{"formula": "rock-salt SnSe", "sg": "Fm-3m", "expt.": "a = 6.023 Å (NaCl type); SnSe (orthorhombic distorted rock salt, Pnma): density 6.18 g/cm³ (300 K)", "xc": "DFT (PBEsol)", "cell parameter a [angstrom]": 5.931, "volumetric mass density [g/cm^3]": 6.295, "nearest-neighbor distance averaged over all atoms [angstrom]": 2.965, "mean nearest-neighbour (NN) distance of tin for a coordination number of 6 [angstrom]": 2.965}
{"formula": "AlIn2YN4", "sg": "Pmm2, no. 25", "xc": "DFT (PBE)", "cell parameter a [angstrom]": 3.267, "unit cell dimension b [angstrom]": 4.684, "cell length c [angstrom]": 6.538, "volumetric mass density [g/cm^3]": 6.664, "nearest-neighbor distance averaged over all atoms [angstrom]": 2.239, "mean nearest-neighbour (NN) distance of yttrium for a coordination number of 6 [angstrom]": 2.343}
{"formula": "sodium chromite", "sg": "C2/m, no. 12", "xc": "DFT (PBEsol)", "cell parameter a [angstrom]": 5.049, "unit cell dimension b [angstrom]": 2.983, "cell length c [angstrom]": 5.608}
{"formula": "Ir3In", "sg": "Pm-3m", "case": "Zn substituting for In, 1 in 8", "xc": "r2SCAN meta-GGA", "cell parameter a [angstrom]": 3.947, "⟨d⟩ from the doped site to its 12 NNs [angstrom]": 2.737, "ΔV/V (per-atom volumes) [%]": -1.031}
{"formula": "AlBN2", "sg": "P3m1, no. 156", "xc": "DFT (PBEsol)", "cell parameter a [angstrom]": 2.851, "cell length c [angstrom]": 4.669, "volumetric mass density [g/cm^3]": 3.324, "nearest-neighbor distance averaged over all atoms [angstrom]": 1.641, "mean nearest-neighbour (NN) distance of aluminum for a coordination number of 4 [angstrom]": 1.824}
{"formula": "Bi2Sb2Se3Te3", "sg": "Cm", "xc": "PBE+D3(BJ)", "cell parameter a [angstrom]": 7.283, "unit cell dimension b [angstrom]": 4.205, "cell length c [angstrom]": 19.58}
{"formula": "SnGe2SiO8", "sg": "C2/m, no. 12", "xc": "r2SCAN meta-GGA", "cell parameter a [angstrom]": 8.783, "unit cell dimension b [angstrom]": 5.852, "cell length c [angstrom]": 4.470}
{"formula": "Zn2Cd2S3Se", "sg": "P3m1, no. 156", "xc": "DFT (PBEsol)", "cell parameter a [angstrom]": 3.970, "cell length c [angstrom]": 13.24}
{"formula": "SnO", "sg": "Pmn21", "expt.": "SnO (tetragonal, P4/nmm): density 6.446 g/cm³", "xc": "PBE+D3(BJ)", "cell parameter a [angstrom]": 3.351, "unit cell dimension b [angstrom]": 5.723, "cell length c [angstrom]": 3.867, "volumetric mass density [g/cm^3]": 6.034, "nearest-neighbor distance averaged over all atoms [angstrom]": 2.153, "mean interlayer spacing ⟨d⟩ [angstrom]": 5.723}
{"formula": "GaInNAs", "sg": "R3m, no. 160", "xc": "DFT (PBE)", "cell parameter a [angstrom]": 3.810, "cell length c [angstrom]": 18.75, "volumetric mass density [g/cm^3]": 5.779, "nearest-neighbor distance averaged over all atoms [angstrom]": 2.157, "smallest interatomic separation [angstrom]": 1.963}
{"formula": "enargite Cu3AsS4", "expt.": "a = 7.426, b = 6.452, c = 6.163 Å (diffraction, on the paper's own axes)", "xc": "DFT (PBE)", "cell parameter a [angstrom]": 7.464, "unit cell dimension b [angstrom]": 6.480, "cell length c [angstrom]": 6.187}
{"formula": "ordered NiGe0.5Si0.5", "sg": "Pmc21, no. 26", "xc": "DFT (PBE)", "cell parameter a [angstrom]": 3.450, "unit cell dimension b [angstrom]": 5.731, "cell length c [angstrom]": 5.249}